Simulation summary

MgCu2SiSe4 (space group I-42m)
functional: r2SCAN+rVV10
mean atomic volume: 21.7 Å3/atom
observed: MgCu2SiSe4 (Pmn21): volume 21.98 Å³/atom (293 K, diffraction)

zirconium(IV) oxide (ZrO2) (space group P4_2/nmc), at 5 GPa
functional: DFT-r2SCAN
mean atomic volume: 11.0 Å3/atom
observed: ZrO2 (P42/nmc) at ambient pressure: volume 11.16 Å³/atom (diffraction)

Zr2TaRu6Sn3 (space group Cmmm)
functional: DFT-r2SCAN
E_f: -0.41 eV per atom

MgCdSi2P4 (space group I-4)
functional: DFT-HSE06
theoretical energy gap: 2.11 eV

LaAuTe (space group P4/nmm)
functional: PET-OMat-S (machine-learned potential)
E_f: -1.17 eV per atom

Na2CdZn3AlGaSe8 (space group P1), on the lattice of Na2CdZn3AlGaS8
functional: DFT-HSE06
remark: doubtful: this method may have relaxed the cell to another structure than the given one
theoretical energy gap: 2.99 eV

FrRbAg2Te2 (space group P-3m1)
functional: DFT-HSE06
E_f: -0.75 eV per atom

Mo4CuPt3 (space group Amm2)
functional: PET-OMat-S (machine-learned potential)
E_f: -0.19 eV per atom

MgZn5O6 (space group P-3m1)
functional: DFT (LDA)
hole effective mass mh* harmonically averaged over directions: 1.080 mₑ

ZrTa2W3 (space group P2/m)
functional: DFT-HSE06
E_f: 0.09 eV per atom

FeNi2HgN (space group P4/mmm), on the lattice of FeNi2ZnN
functional: DFT (LDA)
electronic DOS in a window of about ±0.2 eV centered on the Fermi energy: 0.877 states/eV per atom
spin polarization P close to the Fermi level: -24.43 %
largest local magnetic moment (spin contribution): 1.649 μ_B

Pb4Cd2Se5Te (space group P-3m1)
functional: DFT-HSE06
theoretical energy gap: 0.79 eV

ScLa2Y (space group P4/mmm)
functional: DFT-r2SCAN
E_f: 0.06 eV per atom

NbCoSi (space group F-43m)
functional: DFT-PBEsol
mean atomic volume: 14.4 Å3/atom

In3PSb2 (space group I-4m2)
functional: OFR2
E_f: -0.19 eV per atom

K3LuNb2O8 (space group P-3m1)
functional: r2SCAN+D3(BJ)-ATM
remark: doubtful
hole effective mass mh* harmonically averaged over directions: 4.062 mₑ